First-principles data

potassium bromoplatinite [P4/mmm, no. 123], +1.6% biaxial strain in the (001) plane by PET-OMat-S (machine-learned potential) => lowest zone-center optical phonon frequency (negative if imaginary) 38.54 cm⁻¹
ordered ZnS$_{0.5}$Te$_{0.5}$ [P-4m2, no. 115], -2% biaxial strain in the (001) plane by GGA-PBE => lowest zone-center optical phonon frequency (negative if imaginary) 71.76 cm⁻¹
ordered Sc$_{0.5}$Ga$_{0.5}$N [R-3m, no. 166] by GGA-PBEsol => lowest zone-center optical phonon frequency (negative if imaginary) 134.7 cm⁻¹, one-third of the trace of the high-frequency dielectric tensor 8.990
AsIn$_{3}$P$_{2}$ [P3m1, no. 156] by LDA => lowest zone-center optical phonon frequency (negative if imaginary) 43.75 cm⁻¹
Al$_{2}$As$_{3}$Ga [P3m1, no. 156], +2.4% biaxial strain in the (0001) plane by r²SCAN => lowest zone-center optical phonon frequency (negative if imaginary) 65.03 cm⁻¹
Hf$_{2}$O$_{8}$VZr [Cmmm, no. 65] by PET-OMat-S (machine-learned potential) => lowest zone-center optical phonon frequency (negative if imaginary) 78.72 cm⁻¹
AlGa$_{4}$InN$_{6}$ [P3m1, no. 156] by GFN1-xTB (tight binding) => lowest zone-center optical phonon frequency (negative if imaginary) 47.45 cm⁻¹
hexagonal chromium disilicide by LDA => lowest zone-center optical phonon frequency (negative if imaginary) 208.9 cm⁻¹
AgAlO$_{3}$ [Pm-3m, no. 221] by GGA-PBEsol => lowest zone-center optical phonon frequency (negative if imaginary) -328.4 cm⁻¹
Hf$_{2}$O$_{8}$TiW [Pm, no. 6] by PET-OMat-S (machine-learned potential) => lowest zone-center optical phonon frequency (negative if imaginary) -285.5 cm⁻¹
C$_{2}$ClSc$_{3}$ [P-3m1, no. 164] by GGA-PBEsol => lowest zone-center optical phonon frequency (negative if imaginary) 109.0 cm⁻¹
ordered In$_{0.5}$Al$_{0.5}$N [Pmc2$_{1}$, no. 26], +2.4% biaxial strain in the (001) plane by PET-OMat-S (machine-learned potential) => lowest zone-center optical phonon frequency (negative if imaginary) 95.64 cm⁻¹
ordered Zr$_{0.5}$Hf$_{0.5}$Si$_{0.5}$Ge$_{0.5}$ [Pmm2, no. 25] by PET-OMat-S (machine-learned potential) => lowest zone-center optical phonon frequency (negative if imaginary) -58.07 cm⁻¹
HfN$_{2}$W [P-6m2, no. 187] by GGA-PBEsol => lowest zone-center optical phonon frequency (negative if imaginary) 97.42 cm⁻¹
AlAsNSb [R3m, no. 160] by PET-MAD-S 1.6 (machine-learned potential) => lowest zone-center optical phonon frequency (negative if imaginary) -270.6 cm⁻¹
argutite (germanium oxide), at 15 GPa by r²SCAN+D3(BJ)-ATM => lowest zone-center optical phonon frequency (negative if imaginary) 134.3 cm⁻¹, one-third of the trace of the high-frequency dielectric tensor 3.829, mean long-wavelength refractive index 1.957, optical birefringence (extraordinary minus ordinary) 0.084; vs experiment: GeO2 (P42/mnm) at ambient pressure: electronic permittivity = 4.1 (in the basal plane); GeO2 (crystalline, 6-coordinated Ge, P42/mnm) at ambient pressure: refractive index = 2.016 (at 589 nm, mean over crystal directions if anisotropic); GeO2 (hexagonal, P3121) at ambient pressure: size of the birefringence = 0.04
MoTe4Br, sheet, -1% uniaxial strain in its plane, at right angles to a shortest lattice vector by r²SCAN => lowest zone-center optical phonon frequency (negative if imaginary) 18.31 cm⁻¹
rubidium chloride [Pm-3m, no. 221], +1% biaxial strain in the (111) plane by GGA-PBE => lowest zone-center optical phonon frequency (negative if imaginary) 76.89 cm⁻¹, one-third of the trace of the high-frequency dielectric tensor 2.573, mean long-wavelength refractive index 1.604, optical birefringence (extraordinary minus ordinary) 0.003; vs experiment: unstrained RbCl (Fm-3m): electronic permittivity = 2.2 (low temperature); unstrained RbCl (cubic, Fm-3m): refractive index = 1.493 (at 589 nm, 298 K)
2H-Si$_{0.5}$Ge$_{0.5}$, -4.5% uniaxial strain along [11-20], other dimensions held by PET-OMAD-S (machine-learned potential) => lowest zone-center optical phonon frequency (negative if imaginary) 62.84 cm⁻¹
CoF$_{4}$Li [P2$_{1}$/c, no. 14], -3% uniaxial strain along [100] by r²SCAN (remark: not the ground state) => lowest zone-center optical phonon frequency (negative if imaginary) 84.72 cm⁻¹
tetragonal BaTiO3 [P4mm], at 4 GPa by rigid-ion Morse (force field) (remark: doubtful) => lowest zone-center optical phonon frequency (negative if imaginary) 198.7 cm⁻¹
BBe$_{2}$F$_{2}$KO$_{3}$ [R32, no. 155], started as C2 by GGA-PBEsol => lowest zone-center optical phonon frequency (negative if imaginary) 78.36 cm⁻¹, one-third of the trace of the high-frequency dielectric tensor 2.221, mean long-wavelength refractive index 1.490, optical birefringence (extraordinary minus ordinary) -0.092; vs experiment: refractive index = 1.487 (at 400 nm, in the basal plane), size of the birefringence = 0.0848 (single crystal, at 546 nm)
wurtzite AlAs [P63mc] by GGA-PBEsol => lowest zone-center optical phonon frequency (negative if imaginary) 67.13 cm⁻¹
As$_{2}$Cd$_{2}$Sr [P-3m1, no. 164], +2.4% biaxial strain in the (0001) plane by PBE+D3 => lowest zone-center optical phonon frequency (negative if imaginary) 57.22 cm⁻¹
scandium orthoniobate [P-4m2, no. 115] by SevenNet-0 (machine-learned potential) => lowest zone-center optical phonon frequency (negative if imaginary) -113.7 cm⁻¹
3R-molybdenum(IV) sulfide [R3m, no. 160], +2.25% biaxial strain in the (0001) plane, other dimensions held by MACE-MPA-0+D3(BJ) (machine-learned potential) => lowest zone-center optical phonon frequency (negative if imaginary) 275.1 cm⁻¹
ordered Ba$_{0.5}$Ca$_{0.5}$Zr$_{0.5}$Ti$_{0.5}$O$_{3}$ [F-43m, no. 216] by rigid-ion Morse (force field) => lowest zone-center optical phonon frequency (negative if imaginary) -112.4 cm⁻¹
GaAlP2 [P3m1] by GGA-PBEsol => lowest zone-center optical phonon frequency (negative if imaginary) 67.93 cm⁻¹, one-third of the trace of the high-frequency dielectric tensor 9.420, mean long-wavelength refractive index 3.069
In4P2AsSb [P-4m2], +1.5% biaxial strain in the (001) plane, other dimensions held by MACE-MPA-0 (machine-learned potential) => lowest zone-center optical phonon frequency (negative if imaginary) 48.11 cm⁻¹
CSi$_{3}$ [R3m, no. 160], -3% uniaxial strain along [0001] by GGA-PBEsol => lowest zone-center optical phonon frequency (negative if imaginary) 136.2 cm⁻¹
Cu3Au-type Pt$_{3}$Ti by r²SCAN => lowest zone-center optical phonon frequency (negative if imaginary) 101.8 cm⁻¹
SiC [P-6m2], +2.4% biaxial strain in the (0001) plane by rev-vdW-DF2 => lowest zone-center optical phonon frequency (negative if imaginary) 64.95 cm⁻¹